Benchmark for Ba2CoMoO6 (Fm-3m)

Lattice constant a: calculated: DFT (PBEsol) 7.987 Å; DFT (PBE) 8.124 Å; r2SCAN meta-GGA 8.057 Å | expt.: 8.086 Å (diffraction); 8.088 Å (295 K, powder X-ray diffraction); 8.086 Å
Volume: calculated: DFT-LDA 12.47 Å³/atom; r²SCAN+U 13.31 Å³/atom; vdW-DF2 14.27 Å³/atom; SevenNet-l3i5 (machine-learned potential) 13.81 Å³/atom; MACE-MPA-0 (machine-learned potential) 14.01 Å³/atom; RPBE 13.8 Å³/atom; LAK 13.52 Å³/atom; SevenNet-0 (machine-learned potential) 13.85 Å³/atom; r2SCAN meta-GGA 13.08 Å³/atom; DFT (PBE) 13.35 Å³/atom; DFT (PBEsol) 12.79 Å³/atom; PET-OMat-S (machine-learned potential) 13.7 Å³/atom | expt.: 13.22 Å³/atom (diffraction)